First-principles data

- orthorhombic Hf3Nb5C2N6 [Amm2], +1% (001) biaxial strain: r2SCAN V/N 11.4 Å³/atom
- MgB2I8 [P-3m1]: PBE+D3(BJ) V/N 39.0 Å³/atom
- PbZnSe2 [R-3m], -1.2% biaxial strain in the (0001) plane: revPBE+D3(BJ) V/N 22.7 Å³/atom
- trigonal GeHfO4 [P-3m1], P3m1 configuration, 25% heteroatomic pairs: SevenNet-0 (machine-learned potential) V/N 25.4 Å³/atom [measured: GeHfO4 (I41/a): volume 10.34 Å³/atom (diffraction)]